First-principles data

At the LDA level, a Re(Sb) center (next to 6 Se) in Sb2Se2Te (space group R3m, rhombohedral) (25% Re doping) (remark: doubtful) shows a net spin moment of the cell of 0.105 μB and a largest spin moment on one atom of 0.061 μB.
According to PBEsol, a (10-10) film of ScInTe2 (about 11 Å thick (on the ordered crystal's own axes), with Tl for the outermost In) has a mean distance to the nearest neighbour of 2.873 Å, a height between the outermost atoms of 9.919 Å and a distance from a replaced site to the nearest atom of the rest of the film of 3.129 Å.
According to r2SCAN+SOC, the (10-10) surface plane of CuMgSb (space group P63mc, hexagonal) (7.5 Å thick layer) (remark: doubtful: it includes the strain energy of another functional's geometry) has a surface energy of 0.94 J/m2.
According to PET-MAD-S 1.6 (machine-learned potential), delta′-NbN (space group P63/mmc, hexagonal) has a volume of 10.9 Å³/atom. In the lab, it shows a volume of 10.55 Å³/atom (diffraction).
At the rVV10 level, Cl substituting for S (site 1 of 8) in HfZr2SnS8 (space group P3m1) (1 in 24) (remark: doubtful) shows a substitution energy of -0.35 eV.
According to OFR2, a two-dimensional (2D) nanosheet of In2Te3 (space group P1, triclinic) (1-layer slab) (remark: doubtful: it includes the strain energy of another functional's geometry) has a formation energy of -0.30 eV/atom.
At the PBEsol level, a Bi(Po) center in MgSr2PoO6 (space group C2/m, monoclinic) (1/4 substitution) shows a substitution energy of 1.18 eV.
According to HSE06, Cu2LaO4 (space group I41/a, tetragonal) (remark: doubtful: the cells may differ in a second way, such as a distortion that only some of them made, so their differences needn't come from the stated change) has a largest spin moment on one atom of 0.483 μB.
At the HSE06 level, the (10-10) surface plane of HfGa2CdO6 (space group P-3m1, trigonal) (8.9 Å thick layer) shows an electron affinity of 3.68 eV.
At the PBEsol level, a C(i)^{0} center in Ag16Ca6N (space group Im-3m, cubic) (46 atoms per supercell) shows a density of states within about 0.4 eV of the Fermi level of 0.383 states/eV per atom.
At the mBEEF level, a Va(N)^{0} center (site 1 of 3) in TiZr5N6 (space group P-3m1, trigonal) (36 atoms per supercell) shows a density of states within about 0.4 eV of the Fermi level of 0.357 states/eV per atom.
According to PET-OMat-S (machine-learned potential), Ni3Ru3GeSi2 (space group P-62m, hexagonal) has an elastic constant C44 of 95.32 GPa, a highest zone-centre vibration of the computed cell of 411.4 cm⁻¹, a Poisson's ratio (Hill average) of 0.335, a longitudinal speed of sound in a polycrystal of 6.090 km/s, a transverse speed of sound in a polycrystal of 3.038 km/s and an elastic Debye temperature of 437.9 K.